Crystal & Symmetry & Case & Theory & Cell volume per atom [Å³ per atom] & lab value \\
\hline
Pd$_4$ZrHf & F$\bar{4}$3m, #216 & - & vdW-DF & 18.1 & - \\
plumbic oxide & Pnnm, #58 & at a pressure of 3 GPa & HSE & 13.6 & PbO2 (P42/mnm) at ambient pressure: volume = 13.88 Å³/atom (diffraction) \\
BaSb$_2$Al$_2$O$_7$ & R32, #155 & - & GGA-PBEsol & 17.1 & - \\
Si$_2$GeC & C2/m, #12 & - & DFT-LDA & 14.8 & - \\